| Compound | Space group | Case | Method | Remark | Result | measured |
|---|---|---|---|---|---|---|
| trigonal CaSnTeO₆ | No. 149 | +3% axial strain along [1-100] at fixed cross-section | PBEsol | - | electron effective mass 0.40 m₀ | - |
| tetragonal strontium titanium trioxide | - | biaxial ε_∥ = +0.75%, (110) plane | PBEsol | - | strain energy 1.504 meV atom⁻¹; mean in-plane stress σ_∥ (positive = tensile) 2.809 GPa | - |
| orthorhombic LaNi₂SiN | No. 63 | - | PBEsol+DMFT | - | calculated energy band gap 0.00 eV | - |
| cubic elemental lead | No. 223 | - | OFR2 | - | average volume per atom 30.7 Å³/atom | Pb (Fm-3m): volume 30.33 Å³/atom (diffraction) |
| orthorhombic MoAg | No. 51 | - | EAM (force field) | - | minimum optical phonon frequency ω_min at the Γ point (imaginary modes negative) 61.45 cm^-1 | - |
| BaNbB4 | P6/mmm | - | r2SCAN | - | minimum optical phonon frequency ω_min at the Γ point (imaginary modes negative) 109.7 cm^-1 | - |
| trigonal In₄Bi | No. 164 | - | MACE-MPA-0 (machine-learned potential) | - | VRH shear modulus G 3.74 GPa; VRH Young's modulus 10.80 GPa; elastic stiffness constant C11 39.44 GPa; elastic stiffness constant C12 31.95 GPa; elastic stiffness constant C13 25.85 GPa; elastic stiffness constant C33 41.83 GPa | - |
| tetragonal AgNaIn₂S₄ | No. 121 | - | GW (G₀W₀@r²SCAN) | - | calculated energy band gap 2.19 eV | - |
| NiPdSn2O8 | Imm2 | - | PET-MAD-S 1.6 (machine-learned potential) | - | average volume per atom 10.9 Å³/atom | - |
| Gd2S3-type yttrium sesquioxide | - | under 10 GPa | HSE06 | - | a-axis length 5.857 Å; cell length b 3.260 Å; cell parameter along the c axis 12.58 Å; D_calc 6.246 g/cc; average nearest-neighbor distance 2.232 Å; shortest O–neighbor distance in the first coordination shell 2.200 Å | Y2O3 (cubic, Ia-3) at ambient pressure: density 5 g/cm³ |
| tetragonal CoRu₂Au | No. 123 | - | r²SCAN+rVV10 | doubtful | net magnetic moment μ 1.30 μB per atom | - |
| tetragonal BaLa₂MnS₅ | No. 140 | magnetic moments reversed on every other (101) plane | vdW-DF-C09 | - | net magnetic moment μ 0.00 μB per atom | - |